Computed values

Calculations on Mo3Co2NiSi3 (P3m1) with HSE06 hybrid DFT yield a cell volume per atom of 13.9 Å³/atom.

Calculations on rhombohedral Ta$_6$Al$_7$ (#166) with r2SCAN meta-GGA yield a cell volume per atom of 16.1 Å³/atom.

With r2SCAN meta-GGA, we obtain for In6NSb2PAs2 (Cm) a cell volume per atom of 27.4 Å³/atom.

Measurements on unstrained CuCNS (Pbca) find a volume of 16.53 Å³/atom (diffraction). With DFT (PBEsol), we obtain for β-CuCNS (R3m) (-1.6% uniaxial strain along [11-20]) a cell volume per atom of 16.5 Å³/atom.

With r2SCAN meta-GGA, we obtain for Sc2Pd4ZnIn (C2/m) (R-3m order) a cell volume per atom of 16.7 Å³/atom.

Calculations on tetragonal HfTiGe (#129) with DFT (PBEsol) yield a cell volume per atom of 17.2 Å³/atom.

When unstrained Li2Si3O7 (Pbcm) is measured, the volume is 11.95 Å³/atom (298 K, diffraction). Calculations on orthorhombic Li$_2$Si$_3$O$_7$ (#57) (ε_[100] = +0.8%, uniaxial) with r2SCAN meta-GGA yield a cell volume per atom of 12.0 Å³/atom.

Calculations on rhombohedral GaBiTe$_2$ (#166) with MACE-MPA-0 (machine-learned potential) yield a cell volume per atom of 32.2 Å³/atom.

With rev-vdW-DF2, we obtain for tetragonal Li$_2$MoTe$_4$ (#121) (pressure: 3 GPa) a cell volume per atom of 27.5 Å³/atom.

Calculations on trigonal Nb$_7$W$_6$O$_{30}$ (#143) with HSE06 hybrid DFT yield a cell volume per atom of 13.2 Å³/atom.

With DFT (PBEsol), we obtain for Ti3Co3NiPtAl2 (Cm) (-2.4% uniaxial strain along [010]) a cell volume per atom of 12.8 Å³/atom.

With SevenNet-l3i5 (machine-learned potential), we obtain for tetragonal SrCaCoMoO$_6$ (#84) a cell volume per atom of 12.5 Å³/atom.

Calculations on monoclinic SrP$_3$ (#12) (pressure: 1 GPa) with r2SCAN meta-GGA yield a cell volume per atom of 21.8 Å³/atom.

When CuGaO2 (R-3m) is measured, the volume is 11.32 Å³/atom (diffraction). Calculations on 2H-CuGaO$_2$ (#194) with MACE-MPA-0 (machine-learned potential) yield a cell volume per atom of 11.5 Å³/atom.

Calculations on monoclinic Pb$_2$H$_2$Cl$_4$ (#14) with DFT-LDA yield a cell volume per atom of 23.3 Å³/atom.

Calculations on monoclinic Sc$_2$Cr$_2$CSi$_2$ (#12) (pressure: 8 GPa) with r2SCAN meta-GGA yield a cell volume per atom of 13.6 Å³/atom.